DFT results

compound & symmetry & functional & mean atomic volume [Å^3/atom] & lab value \\
\hline
Au₃Cu₂ & Fmmm & r2SCAN & 15.2 & - \\
LaGaO3 & Imma & HSE06 & 11.8 & LaGaO3 (Pnma): volume = 11.78 Å³/atom (diffraction) \\
Ca₂IrRh₃ & R3̄m & PET-OMAD-S (machine-learned potential) & 17.3 & - \\
Mg2CdZnSe4 & Cm & HSE06 & 26.1 & - \\
ZrIr₃Ge₄ & Pm & PET-OMat-S (machine-learned potential) & 17.1 & - \\
TaTi₆Nb₅Al₁₂ & I4mm & r2SCAN & 16.4 & - \\
Ca₃LaY₄C₁₆ & I4mm & PET-OMAD-S (machine-learned potential) & 14.4 & - \\
Rb₂Cu₂ZrS₄ & C2/m & r2SCAN & 22.0 & - \\
BaPtAuBiSb & P2₁/m & r2SCAN & 26.5 & - \\
Al5P2AsSb2 & R3m & r2SCAN & 24.4 & - \\
ScZrFeSi2 & C2/m & MACE-MPA-0 (machine-learned potential) & 16.0 & - \\
CsMg₄As₃ & P4/mmm & SevenNet-0 (machine-learned potential) & 27.6 & - \\
KTlCdSnTe₄ & I222 & HSE06 & 34.5 & - \\
Sc6Zn4CdSi & Cmmm & HSE06 & 19.1 & - \\
ordered Hf₀.₅Zr₁.₅NiGeSi & Cm & r2SCAN & 16.2 & - \\
AgAuInAlTe₄ & C2 & LC-ωPBE & 30.6 & - \\